HSE06 gives ScLiAlSn (Pmmm, no. 47) (at the lattice parameters of ScAgAlSn) an incompressibility of 59 GPa. PET-OMat-S (machine-learned potential) predicts that B1 KH has an incompressibility of 13 GPa. Measurements on it find a bulk modulus of 15.6 GPa (powder, high-pressure X-ray diffraction). PBEsol predicts that Ag2HgSiSTe3 (Cm, no. 8) has an incompressibility of 34 GPa. HSE06 predicts that ScTiHfN (P-3m1, no. 164) has an incompressibility of 130 GPa. PET-OMAD-S (machine-learned potential) predicts that Zr2V4TaMoGe4 (I4mm, no. 107) (at the lattice parameters of Zr2Ti4TaMoGe4) has an incompressibility of 132 GPa. WC predicts that RuNi3 (Pm-3m, no. 221) (at the lattice parameters of RuPd3) has an incompressibility of 58 GPa. r2SCAN gives Ag5Au3 (P2/m) an incompressibility of 120 GPa. PBEsol predicts that Ag2Sb2MnSe6 (C2/m, no. 12) has an incompressibility of 54 GPa.